DFT results

SnSi3O8 (#12), +1% biaxial strain parallel to (100) | rigid-ion Morse (force field) | V/N 9.3 Å3/atom
β-indium monoselenide | DFT (LDA) | V/N 28.4 Å3/atom
γ-brass Ag5Zn8, -3% strain applied along the [111] axis | DFT-PBEsol | V/N 15.0 Å3/atom [measured: unstrained Ag5Zn8 (I-43m): volume 15.62 Å³/atom (diffraction)]
MnFe3 (#12), at p = 2 GPa | MEAM (force field) | V/N 11.8 Å3/atom
CdHgTe2 (#115) | PBE+D3(BJ) | V/N 35.2 Å3/atom
matlockite PbFCl | PET-OMat-S (machine-learned potential) | V/N 21.1 Å3/atom [measured: volume 20.32 Å³/atom (diffraction)]
ZnHgSSe (#156) | DFT-r2SCAN | V/N 24.4 Å3/atom
Si2P2O (#36), -1% biaxial strain parallel to (001) | DFT-PBE | V/N 18.7 Å3/atom
Ba2SrTi3O9 (P3m1), -2% uniaxial strain along [1-100] | DFT-PBE | V/N 13.0 Å3/atom
Pt2IrNiSi4 (#6) | MACE-MPA-0 (machine-learned potential) | V/N 14.3 Å3/atom
Ge2Sb2S5 (#8) | DFT-PBEsol | V/N 22.5 Å3/atom
TaAg3 (#221), -1.5% strain applied along the [111] axis | PET-OMat-S (machine-learned potential) | V/N 18.1 Å3/atom
HfSi2CGe2 (#44) | DFT-PBE | V/N 18.9 Å3/atom
AlB2-type NbB2 (P6/mmm), -1.2% biaxial strain in the (0001) plane | PET-OMAD-S (machine-learned potential) | V/N 9.0 Å3/atom
SnSi3C2Ge2 (Cm) | PET-OMAD-S (machine-learned potential) | V/N 15.8 Å3/atom
perovskite potassium nickel trifluoride, +1.5% biaxial strain parallel to (001) | SevenNet-l3i5 (machine-learned potential) | V/N 13.8 Å3/atom
B2 PdAl (#221) | rSCAN | V/N 14.3 Å3/atom
Cs2ZrBrI5 (#107) | DFT-PBE | V/N 47.1 Å3/atom
PtWSe4 (P2/m) | rev-vdW-DF2 | V/N 21.6 Å3/atom
chalcopyrite CuInSe2 (I-42d) | DFT-r2SCAN | V/N 24.6 Å3/atom [measured: volume 24.24 Å³/atom (diffraction)]
Ni3Fe5 (#35), at p = 12 GPa | DFT-PBEsol | V/N 10.3 Å3/atom
Ta2TiVC4 (#47), +0.8% biaxial strain parallel to (010) | PET-OMat-S (machine-learned potential) | V/N 10.7 Å3/atom
InGaAl2Se6 (#164) | PBE+D3(BJ) | V/N 23.6 Å3/atom
GaAlSb2 (P3m1) | PET-OMat-S (machine-learned potential) | V/N 30.2 Å3/atom
CeCu2Ge2 (#139) | DFT-PBEsol | V/N 16.9 Å3/atom
LaPd (Cmcm) | DFT-PBEsol | V/N 24.5 Å3/atom
ScVPSb (#186), at p = 10 GPa | PET-MAD-S 1.6 (machine-learned potential) | V/N 17.1 Å3/atom
Cr3Si-type Nb3Pt | DFT-PBEsol | V/N 16.9 Å3/atom [measured: volume 16.96 Å³/atom (diffraction)]
wurtzite magnesium oxide (#186) | DFT-PBE | V/N 12.1 Å3/atom [measured: MgO (Fm-3m): volume 9.34 Å³/atom (300 K, diffraction)]
W4Ag3 (#42), -3% strain applied along the [001] axis | DFT-PBE | V/N 16.5 Å3/atom
CoAg (#187), -1% strain applied along the [11-20] axis | EAM (force field) | V/N 14.2 Å3/atom
Ir3Ag (#65) | DFT-PBE | V/N 15.1 Å3/atom